First-principles data

Crystal, Space group, Case, Method, Remark, Atomic volume [Å³ per atom], experimental value
rock-salt CdS, Fm-3m, -, DFT (LDA), -, 19, CdS (F-43m): volume = 24.81 Å³/atom (diffraction)
zirconium orthosilicate (ZrSiO4), "Cmc2_1, no. 36", -, MACE-MPA-0 (machine-learned potential), -, 24, ZrSiO4 (I41/amd): volume = 10.94 Å³/atom (diffraction)
CrMoO6 (chromium molybdenum oxide), "P4mm, no. 99", -, DFT-r2SCAN, doubtful: it relaxed to a cell whose proportions differ from the given one's by over 8%, 14, -
SnGeSi2O8, "P3, no. 143", under 6 GPa, DFT-r2SCAN, -, 16, -
Hf4CNS2, "P-31m, no. 162", -, MACE-MPA-0 (machine-learned potential), -, 15, -
ordered Hf0.75Zr0.25O2, "I-42m, no. 121", -, DFT-PBEsol, -, 11, -
Sr2TiSnO6, P4/mmm, -, DFT-r2SCAN, -, 13, -
lead metaantimonate (PbSb2O6), "P-31m, no. 162", -, PET-OMat-S (machine-learned potential), -, 15, volume = 14.49 Å³/atom (diffraction)
spinel dicobalt titanate, "Fd-3m, no. 227", -, PET-OMat-S (machine-learned potential), -, 11, -
cubic barium titanium oxide, "Pm-3m, no. 221", +2% biaxial strain parallel to (111), DFT-PBE, -, 13, unstrained BaTiO3 (Pm-3m): volume = 13.61 Å³/atom (diffraction)
titanium orthosilicate (TiSiO4), "Cmmm, no. 65", under uniaxial strain of +2% in the [001] direction, DFT-PBE, -, 9, -
thortveitite-type indium digermanate, "C2/m, no. 12", under 6 GPa, DFT-PBE, -, 13, In2Ge2O7 (C2/m) at ambient pressure: volume = 12.54 Å³/atom (diffraction)
Y2ScInN4, I4/mmm, -1% biaxial strain in the (110) plane, DFT-PBE, -, 13, -
ordered Si0.5Ge0.25Sn0.25, "R3m, no. 160", +3% biaxial strain parallel to (10-10), PET-MAD-S 1.6 (machine-learned potential), -, 25, -
AlB7As8, "Imm2, no. 44", -, PBE+D3(BJ), -, 18, -
rhombohedral bismuth triselenide, -, -, revPBE+D3(BJ), -, 27, volume = 28.38 Å³/atom (diffraction)
BaSrZr2O6 (barium strontium zirconium oxide), "Pmm2, no. 25", -, SevenNet-l3i5 (machine-learned potential), -, 15, -
KNaZn2F6 (potassium sodium zinc fluoride), "Fm-3m, no. 225", -, DFT-PBE, -, 14, -
Ag3In3SnSb (silver indium tin antimonide), "Pm, no. 6", +1.2% biaxial strain parallel to (010), DFT-r2SCAN, -, 24, -
Sb2SSeTe, "R3m, no. 160", -0.75% biaxial strain parallel to (0001), PBE+D3(BJ), -, 27, -
MgCdGe (magnesium cadmium germanide), "I-4m2, no. 119", -, DFT-PBE, -, 24, -
SiSCl2, C2/m, -, vdW-DF, -, 25, -
germanium (Ge), "P4_32_12, no. 96", under uniaxial strain of +2.4% in the [110] direction, GFN1-xTB (tight binding), -, 23, unstrained Ge (P43212): volume = 20.45 Å³/atom (diffraction)
Ag2CuBr3 (silver copper bromide), "P-3m1, no. 164", -, PET-MAD-S 1.6 (machine-learned potential), -, 22, -